Computed values

With PBEsol, we obtain for FeSn4 (P4/mcc) a mean atomic volume of 22 Å^3/atom.
With HSE12s, we obtain for Ca3O3Se4Ta2 (P63) (remark: doubtful: the average over energy may be far from the value at the Fermi level itself, and can even change the other way) a density of states N(E) averaged over approximately E_F ± 0.4 eV of 0.234 states/eV per atom.
With r²SCAN, we obtain for V7Cr6 (R-3m) (+4.5% biaxial strain in the (0001) plane) an average in-plane stress (σ_xx + σ_yy)/2 (tensile > 0) of 12.77 GPa.
With r²SCAN-L, we obtain for Pt2CoAl3 (P4/mmm) a density of states N(E) averaged over approximately E_F ± 0.2 eV of 0.556 states/eV per atom.
With LDA, we obtain for NiTaF6 (Fm-3m) (on the lattice of PdTaF6) a density of states N(E) averaged over approximately E_F ± 0.2 eV of 0.653 states/eV per atom, a spin polarisation of the electronic states near the Fermi level of -100 % and a maximum local spin moment of 1.007 Bohr magnetons.
Calculations on Ni2PdPt2Ru (P4/mmm) (-1% biaxial strain in the (001) plane) with HSE06 yield a calculated bandgap energy of 0.0 eV.
Calculations on NbO2 (Pbca) with LDA yield a density of states N(E) averaged over approximately E_F ± 0.4 eV of 0.544 states/eV per atom.
Calculations on MgScZr (I4mm) with WC yield a density of states N(E) averaged over approximately E_F ± 0.2 eV of 0.790 states/eV per atom and an avg. Fermi velocity v_F of 2.824 10⁵ m/s.
Calculations on K2NbO6Ta (Imm2) with HSE06 yield a calculated bandgap energy of 3.5 eV. In the lab, KTa0.5Nb0.5O3 (alloy) shows a band gap of 3.6 eV.
With mBJ, we obtain for Cs3NbO4 (Imm2) (+1.5% biaxial strain in the (001) plane) a calculated minimum direct band gap of 5.701 eV.
Calculations on CTe2 (Cmce) (at 3 GPa) with LDA yield a calculated bandgap energy of 0.0 eV.
With GFN1-xTB (tight binding), we obtain for Al5AsGaP5 (P3m1) (-2.4% biaxial strain in the (0001) plane) a mean atomic volume of 21 Å^3/atom.
With HSE06+D3, we obtain for C5H4N2O3S2 (P-1) a mean atomic volume of 11 Å^3/atom. Experimentally, C5H4N2O3S2 (P-1) has a volume of 11.38 Å³/atom (293 K, diffraction).
Calculations on Li2MgS4Ti (I-42m) with r²SCAN yield a mean atomic volume of 21 Å^3/atom.
With PBEsol, we obtain for As3Cd2KMg2 (R-3m) a calculated bandgap energy of 0.0 eV.
Calculations on CuNi3O (Pm-3m) with WC yield a formation enthalpy of -0.2 eV atom⁻¹.